Simulation summary

- Ge5Si9 (R3m), -1% biaxial strain in the (10-10) plane: DFT-PBEsol cell volume per atom 21 Å³/atom
- W2MoS3Se3, sheet, +3.6% uniaxial strain in its plane, at right angles to a shortest lattice vector, other dimensions held: DFT-r2SCAN mean nearest-neighbour (NN) spacing 2.457 Å, thickness between the outermost atoms 3.355 Å, distance from selenium to the closest atom in its first coordination shell 2.533 Å, maximum first-shell bond length around selenium 2.579 Å
- L11 NiCu (R-3m), at 4 GPa: DFT (LDA) DOS at E$_{F}$ 0.754 states/eV per atom, average Fermi velocity 3.986 10⁵ m/s
- TlCl (Fm-3m, no. 225), under uniaxial strain of +2.25% in the [001] direction: DFT-PBE mass per unit volume 5.665 g/cm^3, mean nearest-neighbour (NN) spacing 3.247 Å, distance from thallium to the closest atom in its first coordination shell 3.247 Å, maximum first-shell bond length around thallium 3.334 Å, avg. transverse strain ε$_{T}$ -0.413 % [expt.: unstrained TlCl (NaCl structure, Fm-3m): density = 6.37 g/cm³]
- Co2PtCuAl2 (P-4m2): DFT-PBEsol total magnetic moment per atom 0.5 μB/atom
- ordered W$_{0.25}$Mo$_{0.75}$C (Pmm2, no. 25), biaxial ε$_{∥}$ = +1.6%, (001) plane: DFT-PBE DOS within ~0.2 eV of E$_{F}$ 0.205 states/eV per atom, strain energy 12.76 meV/atom, mean in-plane stress σ$_{∥}$ (positive = tensile) 11.99 GPa
- 2H-AlP: PBE+D3(BJ) calculated E$_{g}$ 2.1 eV [expt.: AlP (F-43m): band gap = 2.45 eV (300 K, indirect absorption edge)]
- orthorhombic PtSi (Pnma), -1% biaxial strain in the (001) plane: DFT-PBEsol lowest optical phonon frequency at Γ (imaginary shown as negative) 22.31 cm-1
- Ta$_{3}$WS$_{8}$ (Cmmm, no. 65): DFT-r2SCAN cell volume per atom 20 Å³/atom
- PbGeO$_{2}$ (P4/nmm, no. 129): r²SCAN+rVV10 hole effective mass (harmonic mean over directions) 1.362 m0
- ordered Sn$_{0.5}$Ge$_{0.5}$Te (Pm, no. 6): PET-OMat-S (machine-learned potential) cell volume per atom 31 Å³/atom
- TiNbRu$_{2}$ (P4/mmm, no. 123): PET-OMat-S (machine-learned potential) lowest optical phonon frequency at Γ (imaginary shown as negative) 136.2 cm-1
- BaSrZrTiO$_{6}$ (Pmmm, no. 47): DFT-PBEsol calculated min. direct gap 2.377 eV
- Pb2TiRuO6 (P4/mmm): DFT-PBE DOS within ~0.2 eV of E$_{F}$ 0.362 states/eV per atom, spin polarization near E$_{F}$ 21.01 %, maximum site-projected spin moment 0.422 Bohr magnetons
- Cd$_{2}$AsCl (P3m1, no. 156), biaxial ε$_{∥}$ = +2%, (0001) plane: optB86b-vdW cell volume per atom 30 Å³/atom
- PbSi$_{5}$C$_{5}$Sn (P3m1, no. 156), in the GeSi$_{5}$C$_{5}$Sn lattice: DFT-PBEsol DOS within ~0.4 eV of E$_{F}$ 0.205 states/eV per atom